First-principles data

r²SCAN run on tetragonal EuNbO₄ (space group #141) finished: calculated least direct gap = 0.53 eV; vs measured: EuNbO4 (C2/c): optical gap = 4.73 eV (from a fit that allows for excitons, at an unstated temperature, by diffuse reflectance, on a powder)
HSE06 run on orthorhombic NaYCl₄ (space group #74) finished: calculated least direct gap = 5.73 eV
r²SCAN run on monoclinic NaCrSnO₄ (space group #6) finished: calculated least direct gap = 2.67 eV
HSE06 run on rhombohedral LiYS₂ (space group #166) finished: calculated least direct gap = 4.01 eV
r²SCAN run on orthorhombic Tl₂AlF₅ (space group #63) finished: calculated least direct gap = 4.49 eV
r2SCAN+U run on monoclinic Ag₂Ni₂TiO₅ (space group #6) finished: calculated least direct gap = 0.82 eV
r²SCAN run on Mg2SiO4 (space group Pmma) finished: calculated least direct gap = 4.46 eV; vs measured: Mg2SiO4 (forsterite, Pnma): band gap = 8.7 eV (300 K, normal-incidence specular reflectance)
HSE06 run on hexagonal RbMgAs (space group #187) finished: calculated least direct gap = 1.26 eV